We ran HSE12 on Y$_6$As$_2$PSb$_3$ (C2/m) and found that its DOS near E$_F$ (about ±0.4 eV) is 0.085 states/eV per atom.

We ran SevenNet-0 (machine-learned potential) on Ir$_3$CoW$_2$ (R$\bar{3}$m) (remark: not the ground state; without LO-TO splitting) and found that its highest-frequency Γ mode without LO–TO splitting is 311 cm⁻¹.

We ran r2SCAN on CsCl-type ruthenium monoaluminide and found that its DOS near E$_F$ (about ±0.4 eV) is 0.745 states/eV per atom, its Voigt–Reuss–Hill shear modulus is 116.9 GPa, its VRH Young's modulus is 298.5 GPa, its elastic constant C$_{11}$ is 347.5 GPa, its elastic constant C$_{12}$ is 160.8 GPa and its elastic constant C$_{44}$ is 135.8 GPa. In experiments on it, the shear modulus is 106 GPa (polycrystal, experimental column of Table 8) and the Young's modulus is 267 GPa (B2).

When In$_3$AgAs$_2$S$_2$ (P$\bar{4}$m2) (at 1.5 GPa) is calculated with MACE-MPA-0 (machine-learned potential) (remark: without LO-TO splitting), the highest-frequency Γ mode without LO–TO splitting is 274 cm⁻¹.

When Ti3GeO8 (C2/m) is calculated with LDA (remark: doubtful: it includes the strain energy of another functional's geometry), the ΔE$_f$ is -3.1 eV atom⁻¹.

When Rb$_2$TeS$_2$ (Cmc2$_1$) is calculated with LDA, the ΔE$_f$ is -0.9 eV atom⁻¹.

We ran r2SCAN on Cd$_5$Mg$_2$STe$_6$ (R3m) (-1.2% (0001) biaxial strain) and found that its atomic volume is 33 A^3/atom.

When AlGaAu$_2$Zr$_2$ (P$\bar{6}$m2) is calculated with r2SCAN, the ρ × λ parallel to the c axis is 9.408 10⁻¹⁶ Ω m².

We ran MACE-MPA-0 (machine-learned potential) on ZnYAsO (R$\bar{3}$m) and found that its ΔE$_f$ is -1.9 eV atom⁻¹.

When PdInSb (P3m1) is calculated with r2SCAN, the mass per unit volume is 8.499 g cm⁻³, the ⟨d$_{NN}$⟩ is 2.712 Å, the lattice parameter a is 3.570 Å, the c-axis lattice parameter is 6.070 Å and the average distance from the Pd site to its 6 nearest neighbors is 2.726 Å.

When Sc4In2AsTe (Cmmm) is calculated with r2SCAN (remark: without LO-TO splitting), the highest-frequency Γ mode without LO–TO splitting is 233 cm⁻¹.

When InSbGeSe$_4$ (R3m) is calculated with vdW-DF2, the atomic volume is 29 A^3/atom.

We ran optB88-vdW on Ga$_2$NP (R3m) (uniaxially strained by -2% along [1$\bar{1}$00]) and found that its DOS near E$_F$ (about ±0.2 eV) is 0.075 states/eV per atom.

We ran HISS on MoScMgO$_4$ (Imma) and found that its DOS near E$_F$ (about ±0.4 eV) is 0.093 states/eV per atom.

When MoTa$_8$W$_3$ (Immm) (at 16 GPa) is calculated with EAM (force field) (remark: without LO-TO splitting), the highest-frequency Γ mode without LO–TO splitting is 231 cm⁻¹.

We ran HSE06 on CuAgLa$_2$ (Amm2) (remark: without LO-TO splitting) and found that its highest-frequency Γ mode without LO–TO splitting is 129 cm⁻¹.

When L12 Rh$_3$Ta is calculated with PBEsol, the atomic volume is 14 A^3/atom. In experiments on it, the volume is 14.38 Å³/atom (diffraction).

We ran PBEsol on Mg$_2$Hg$_2$Se$_3$Te (P$\bar{4}$m2) and found that its ΔE$_f$ is -0.7 eV atom⁻¹.

When AgTaHf (P4/nmm) is calculated with PBEsol, the phonon-induced electrical resistivity parallel to the basal plane at 300 K is 21.40 uOhm cm, the phonon-limited resistivity along the c axis at 300 K is 39.36 uOhm cm, the electron-phonon coupling parameter is 0.540 and the mean free path l$_e$ of conduction electrons at 300 K is 4.446 nm.

When Ti2InGa (P4/mmm) is calculated with r2SCAN+SOC, the calculated E$_{gap}$ is 0.0 eV.

We ran HSE06 on LiAg4F5 (I4/m) (remark: doubtful: this method may have relaxed the cell to another structure than the given one) and found that its ΔE$_f$ is -1.4 eV atom⁻¹.

We ran PBEsol on Cr3Si-type RhNb$_3$ and found that its B$_0$ is 220 GPa.

When WO3 (Im-3) is calculated with PBEsol, the minimum optical phonon frequency ω$_{min}$ at the Γ point (imaginary modes negative) is -271.8 cm⁻¹.

When W$_3$TaN$_4$ (Amm2) is calculated with HSE06, the calculated E$_{gap}$ is 0.0 eV.

When AlAgSeS (Cc) is calculated with mBEEF, the atomic volume is 23 A^3/atom.

When PtGeS2Se (C2/m) is calculated with rVV10, the lattice parameter a is 14.69 Å, the b lattice parameter is 3.593 Å, the c-axis lattice parameter is 9.393 Å, the mass per unit volume is 5.842 g cm⁻³, the ⟨d$_{NN}$⟩ is 2.339 Å and the β (conventional cell) is 109.6 °.

We ran r2SCAN on InZnZr$_2$ (I4/mmm) and found that its lattice parameter a is 4.386 Å, its c-axis lattice parameter is 8.398 Å, its mass per unit volume is 7.455 g cm⁻³ and its ⟨d$_{NN}$⟩ is 3.036 Å.

We ran HSE06 on Cr$_4$NbTi (F$\bar{4}$3m) and found that its atomic volume is 13 A^3/atom.

When AgW$_4$ (I4/m) is calculated with PBEsol, the atomic volume is 16 A^3/atom.

We ran r2SCAN+D3(BJ)-ATM+SOC on Al$_2$VTi$_3$C$_2$ (P3m1) and found that its DOS near E$_F$ (about ±0.2 eV) is 0.404 states/eV per atom.

We ran PET-OMAD-S (machine-learned potential) on Ca2Cu2PAs (P-6m2) (remark: without LO-TO splitting) and found that its highest-frequency Γ mode without LO–TO splitting is 266 cm⁻¹.

We ran optB88-vdW on BiAuSr (P6$_3$/mmc) and found that its atomic volume is 30 A^3/atom. Experimentally, BiAuSr (P63/mmc) has a volume of 28.80 Å³/atom (diffraction).